Simulation summary

With DFT (r2SCAN), we obtain for F5GaSi (Immm) a hole mass (along a) of 0.85 m_e and a hole mass (along b) of 16 m_e.

Calculations on Mn2O7V2 (P2_1/c) with r²SCAN+U yield a hole mass (normal to the ab plane) of 5.0 m_e, a hole mass (along b) of 5.5 m_e and a hole mass (along a) of 36 m_e.

Calculations on Bi4Se7Sn (P-3m1) with r²SCAN+rVV10 yield a hole mass (in the ab plane) of 0.67 m_e and a hole mass (along c) of 0.80 m_e.

Calculations on B2Li4MnO6 (Pnnm) with r²SCAN+U yield a hole mass (along c) of 1.0 m_e.

With r²SCAN+rVV10, we obtain for PaS8Sc3Tl3 (R-3m) a hole mass (in the ab plane) of 19 m_e and a hole mass (along c) of 14 m_e.

Calculations on C4H9ClO2S (P2_1/c) with r²SCAN+rVV10 yield a hole mass (at 3° from a) of 12 m_e.

With r²SCAN+rVV10, we obtain for CdCl6Cu2Rb2 (C2/m) a hole mass (along b) of 1.2 m_e, a hole mass (at 8° from [10−1]) of 4.6 m_e and a hole mass (at 26° from [101]) of 18 m_e.

With DFT (r2SCAN), we obtain for CsF5S (P2_1/m) a hole mass (along b) of 9.9 m_e, a hole mass (at 3° from c) of 15 m_e and a hole mass (at 3° from the normal to the bc plane) of 30 m_e.

Calculations on defect chalcopyrite CdGa2S4 with DFT (r2SCAN) yield a hole mass (in the ab plane) of 1.4 m_e and a hole mass (along c) of 1.2 m_e. As measured, CdGa2S4 (I-4) has a hole mass of 0.59 m_e (single crystal, 10 K, analysis of measured exciton spectra).

Calculations on CoLi4Mn3O8 (C2/m) with r²SCAN+U yield a hole mass (along b) of 1.3 m_e, a hole mass (at 17° from the normal to the ab plane) of 1.7 m_e and a hole mass (at 17° from a) of 4.7 m_e.

With DFT (r2SCAN), we obtain for K2BaSb2O7 (I4/mmm) a hole mass (in the ab plane) of 3.3 m_e and a hole mass (along c) of 5.6 m_e.

Calculations on CsNbCl6 (C2/c) with r²SCAN+rVV10 yield a hole mass (at 11° from [101]) of 5.3 m_e, a hole mass (along b) of 11 m_e and a hole mass (at 12° from [10−1]) of 11 m_e.